DFT results

Q: What does HSE06 give for RbAgZrS3 (No. 63)?
A: The theoretical smallest direct gap is 1.63 eV.

Task: estimate the HSE06 result for Ba3ThTe7 (No. 44).
Answer: theoretical smallest direct gap 0.75 eV

Task: estimate the HSE06 result for BaGa2SiS6 (P1).
Answer: theoretical smallest direct gap 4.03 eV, mass per unit volume 3.52 g/cc and E_hull (compound itself excluded from the hull) 5 meV/atom
In the lab, BaGa2SiS6 (trigonal, R3) shows a band gap of 3.75 eV and a density of 3.622 g/cm³ (calculated from lattice parameters, X-ray).

Task: estimate the PBEsol result for Li2ZrWO6 (No. 146).
Answer: theoretical smallest direct gap 3.28 eV and theoretical band gap with SOC 3.10 eV

Q: What does HSE06 give for Fe2SiSe4 (No. 62)?
A: The theoretical smallest direct gap is 1.84 eV and the theoretical band gap with SOC is 1.84 eV.
In the lab, Fe2SiSe4 (Pnma) shows a band gap of 0.66 eV (olivine-type orthorhombic, diffuse reflectance spectroscopy).

Q: What does HSE06 give for cubic elpasolite Cs2NaTmCl6 (remark: 4f levels left out)?
A: The theoretical smallest direct gap is 6.79 eV and the theoretical band gap with SOC is 6.69 eV.

Task: estimate the HSE06 result for Mn2VO5 (C2/c).
Answer: theoretical smallest direct gap 1.71 eV

Q: What does HSE06 give for Al2SnTe (No. 122)?
A: The theoretical smallest direct gap is 1.73 eV.

Q: What does HSE06 give for HoAl3Cl12 (No. 151) (remark: 4f levels left out)?
A: The theoretical smallest direct gap is 5.76 eV and the theoretical band gap with SOC is 5.73 eV.

Q: What does HSE06 give for Sm2O3 (C2/m) (remark: 4f levels left out)?
A: The theoretical smallest direct gap is 5.41 eV and the theoretical band gap with SOC is 5.24 eV.
When Sm2O3 (B-form, C2/m) is measured, the optical gap is 5.04 eV (film, 298 K, UV absorption edge).

Q: What does HSE06 give for AgMgGaSe3 (C222)?
A: The theoretical smallest direct gap is 1.65 eV.

Q: What does r2SCAN give for Ag2HgGeTe2Se2 (No. 5)?
A: The theoretical smallest direct gap is 0.09 eV.

Q: What does HSE06 give for AgAlGeTe4 (I-4)?
A: The theoretical smallest direct gap is 1.76 eV and the theoretical band gap with SOC is 0.85 eV.

Task: estimate the HSE06 result for CuN3 (No. 141).
Answer: theoretical smallest direct gap 2.04 eV
In experiments on CuN3 (I41/a), the band gap is 4.17 eV.

Q: What does HSE06 give for Mg4CdS5 (I-4m2)?
A: The theoretical smallest direct gap is 3.74 eV.

Task: estimate the HSE06 result for Ga3AlO6 (No. 148).
Answer: theoretical smallest direct gap 5.42 eV
Experimentally, Al0.5Ga1.5O3 (alloy, monoclinic beta, C2/m) has a band gap of 5.15 eV (film, XPS energy loss onset).

Task: estimate the HSE06 result for Ba2SrSn2O7 (I4/mmm).
Answer: theoretical smallest direct gap 4.22 eV

Q: What does HSE06 give for Rb2Hg(TeO3)2 (No. 166)?
A: The theoretical smallest direct gap is 3.76 eV, the theoretical band gap with SOC is 3.68 eV, the mass per unit volume is 5.57 g/cc and the E_hull (compound itself excluded from the hull) is 56 meV/atom.

Q: What does HSE06 give for Ag2MgSnSe4 (No. 111)?
A: The theoretical smallest direct gap is 0.92 eV.

Q: What does HSE06 give for Sr4GeN4 (C2/c)?
A: The theoretical smallest direct gap is 2.13 eV.

Q: What does HSE06 give for RbScMo2O8 (No. 164)?
A: The theoretical smallest direct gap is 5.20 eV.

Task: estimate the HSE06 result for rankinite (Ca3Si2O7).
Answer: theoretical smallest direct gap 6.17 eV

Q: What does HSE06 give for Cu2CdGeTeS3 (No. 8)?
A: The theoretical smallest direct gap is 1.21 eV.

Q: What does r2SCAN give for In6ReO12 (No. 148)?
A: The theoretical smallest direct gap is 0.25 eV.